Calculated properties

Within DFT-LDA, the (110) surface of WNi (P4/mmm) (7.5 Å slab) is found to have a density of states within about 0.2 eV of the Fermi level of 0.941 states/eV per atom.
Within GGA-PBEsol, a neutral Mo vacancy in TaMo (Cmmm) (32-atom cell) is found to have a mean outward shift of the defect site's first shell of neighbours of -0.040 Å and a largest shift of a host atom of 0.062 Å.
In<sub>3</sub>GaTe<sub>2</sub>Se<sub>2</sub> (Cm) was studied in PBE0@PBE, where its calculated band gap equals 1.16 eV.
A freestanding sheet of PbHgTe<sub>2</sub> (R3m) (layer count 2) was studied in optB86b-vdW, where its hole mass (harmonic mean over directions) equals 0.825 m_e.
A thin film exposing the (110) face of aluminum nitride (~11 Å thick, outermost Al replaced by B) was studied in rSCAN, where its electron affinity equals 5.06 eV.
Pb6SeTe5 (P-1) was studied in GGA-PBE, where its lattice constant a equals 4.598 Å, its lattice constant b equals 7.963 Å and its lattice constant c equals 12.16 Å.
The (110) surface of K<sub>2</sub>BrI (P4/mmm) (11.9 Å slab) was studied in WC, where its calculated smallest direct gap equals 3.619 eV.
Ir<sub>3</sub>Rh (C2/m) was studied in r2SCAN meta-GGA, where its density of states within about 0.2 eV of the Fermi level equals 0.919 states/eV per atom and its mean Fermi velocity equals 5.931 10⁵ m/s.
A freestanding sheet of TaSn<sub>2</sub>S<sub>3</sub>Se<sub>3</sub> (Cm) (number of layers: 1) was studied in PBE+D3(BJ), where its density of states within about 0.2 eV of the Fermi level equals 0.196 states/eV per atom.
Within GGA-PBEsol, a neutral vacant Ge site (Va<sub>Ge</sub>) (site 5 of 5) in Sn<sub>2</sub>Si<sub>3</sub>Ge<sub>5</sub> (Cm) (supercell size: 30 atoms) is found to have a density of states within about 0.4 eV of the Fermi level of 0.245 states/eV per atom.
The (010) surface of TiW (Cmmm) (11.4 Å slab) was studied in GGA-PBEsol, where its work function equals 4.11 eV.
Within DFT-LDA, the (100) surface of LaNi<sub>2</sub>Ge<sub>2</sub> (I4/mmm) (4.2 Å slab) is found to have a work function of 4.15 eV.
Within PET-OMat-S (machine-learned potential), the (11-20) surface of Ga<sub>2</sub>AlAs<sub>2</sub>Sb (P3m1) (6.3 Å slab) is found to have a surface energy of 0.55 J/m2.
Within GGA-PBE, the (10-10) surface of Pt<sub>2</sub>B (P6<sub>3</sub>/mmc) (7.6 Å slab) is found to have a work function of 5.25 eV.
Within r2SCAN meta-GGA, a neutral H interstitial in Bi2Al4O9 (Pbam) (30-atom cell) is found to have a calculated widest gap near the Fermi level of 2.726 eV and a calculated gap between filled and empty levels of 0.000 eV.
The (100) surface of Sc<sub>3</sub>GaN<sub>4</sub> (I4/mmm) (9.0 Å slab) was studied in HSE06 hybrid DFT, where its electron affinity equals 2.33 eV.
In experiments on Ni2MnSn (Fm-3m), the saturation moment per atom is 1.012 μB (saturation magnetisation). Within GGA-PBEsol, full-Heusler Ni<sub>2</sub>MnSn is found to have a net magnetic moment of 1.00 μB/atom.
Within DFT-LDA, Zn substituting for Ga (site 3 of 4) in Ga4Se3S (P3m1) (under -2.4% of biaxial strain in the (0001) plane, 1 in 16) (remark: doubtful) is found to have a net spin moment of the cell of 0.475 μB and a largest spin moment on one atom of 0.036 μB.
A neutral vacant Se site (Va<sub>Se</sub>) in Ge<sub>4</sub>S<sub>2</sub>SeTe (Pm) (supercell size: 32 atoms) was studied in GGA-PBEsol, where its calculated widest gap near the Fermi level equals 0.419 eV and its calculated gap between filled and empty levels equals 0.419 eV.
The (001) surface of S-phase MgCuAl<sub>2</sub> (10.7 Å slab) was studied in GGA-PBE, where its work function equals 4.20 eV.
Within GGA-PBE, Sn substituting for Al (Sn<sub>Al</sub>) (site 2 of 2) in InGa<sub>2</sub>Al<sub>5</sub>N<sub>8</sub> (P-42m) (substitution level 1/10) is found to have a lattice constant a of 4.574 Å, a lattice constant c of 9.118 Å, a mean distance from the doped site to its 4 nearest neighbours of 2.092 Å and a change in volume per atom of 3.594 %.
Pb substituting for Al (Pb<sub>Al</sub>) in C11b Cr<sub>2</sub>Al (substitution level 1/9) was studied in GGA-PBE, where its density of states within about 0.4 eV of the Fermi level equals 0.804 states/eV per atom.
Cd2Hg3ZnTe6 (Cm) was studied in Stillinger-Weber (force field) (remark: without LO-TO splitting), where its highest zone-center phonon frequency equals 251 cm-1.
Within rSCAN, B substituting for C (B<sub>C</sub>) (site 4 of 4) in Si<sub>3</sub>C<sub>2</sub> (R3m) (25% B-doped) is found to have a density of states within about 0.4 eV of the Fermi level of 0.203 states/eV per atom.
The (010) surface of SnGeN<sub>2</sub> (Ima2) (11.5 Å slab) was studied in MACE-MPA-0 (machine-learned potential), where its surface energy equals 0.72 J/m2.
Pb substituting for Li (Pb<sub>Li</sub>) in RbLiO (P6<sub>3</sub>/mmc) (substitution level 1/8) was studied in SCAN (remark: doubtful: it includes the strain energy of another functional's geometry), where its substitution energy equals 3.20 eV.
Nb<sub>2</sub>MoReS<sub>8</sub> (Pmm2) was studied in r2SCAN+rVV10, where its volume equals 18.6 Å³/atom.
Within DFT-LDA, the (111) surface of antifluorite lithium selenide (Fm-3m) (6.9 Å slab) is found to have a calculated smallest direct gap of 3.192 eV.
Within PET-MAD-S 1.6 (machine-learned potential), InAlN<sub>2</sub> (P3m1) is found to have a formation energy of -0.77 eV/atom.
WVS4 (P-6m2) was studied in r2SCAN meta-GGA (remark: doubtful: it includes the strain energy of another functional's geometry), where its formation energy equals -0.98 eV/atom.
The (11-20) surface of α-lithium gallate (8.7 Å slab) was studied in r2SCAN+D4, where its ionization energy equals 6.24 eV.
Within GGA-PBE, a thin film exposing the (11-20) face of AlBN<sub>2</sub> (~7 Å thick, outermost N replaced by Sb) is found to have an electron affinity of 3.86 eV.